Sb2Se2Te (R3m), sheet, 1 layer / LDA (remark: doubtful) / electron affinity (EA) 5.01 eV
2H-tungsten ditelluride, ultrathin sheet, layer count 3 / PBE0@PBE / electron affinity (EA) 3.18 eV
HfZrTi2O8 (Imm2), (010) surface, 10.1 Å thick film / SCAN / electron affinity (EA) 5.34 eV
MgSiN2 (magnesium silicon nitride) (R-3m), (11-20) surface, 8.5 Å thick film / r2SCAN / electron affinity (EA) 1.88 eV
ZnTe (zinc telluride) (F-43m), (110) surface, 4.4 Å thick film / r2SCAN / electron affinity (EA) 2.90 eV [observed: ZnTe (zincblende, F-43m): electron affinity = 3.53 eV]
BiSbSeTe2 (R3m), ultrathin sheet, layer count 2 / LDA (remark: doubtful) / electron affinity (EA) 4.74 eV
β-gallium(III) oxide, (100) surface, 17.9 Å thick film / HSE06@PBE / electron affinity (EA) 4.36 eV [observed: electron affinity = 4 eV (single crystal, (100) face, photoemission spectroscopy)]
CsKS (F-43m), (110) surface, 8.2 Å thick film / RPBE / electron affinity (EA) 0.79 eV
BN (F-43m), (110) surface, 7.6 Å film / PBE / electron affinity (EA) 4.16 eV [observed: BN (cubic, F-43m): electron affinity = -0.3 eV]
Ca3MnO4 (C2/m), (010) surface, 8.3 Å thick film / PBEsol / electron affinity (EA) 1.83 eV
Ga2AlP3 (P3m1), (11-20) surface, 7.7 Å thick film / HSE06@PBE / electron affinity (EA) 4.00 eV
SrZn2Sb2 (P-3m1), (11-20) surface, 6.7 Å thick film / PBEsol / electron affinity (EA) 3.34 eV
alpha-cristobalite SiO2 (P41212), (001) surface, 12.4 Å film / LDA / electron affinity (EA) 4.78 eV [observed: SiO2 (phase not stated): electron affinity = 0.9 eV]
Mg2AsI (R3m), (11-20) surface, 11.2 Å thick film / HSE06@PBE / electron affinity (EA) 3.48 eV
epsilon-indium(III) sulfide, (0001) surface, 8.7 Å thick film / PW91 / electron affinity (EA) 5.05 eV
cooperite (platinum(II) sulfide), (101) surface, 9.2 Å thick film / PBEsol / electron affinity (EA) 5.28 eV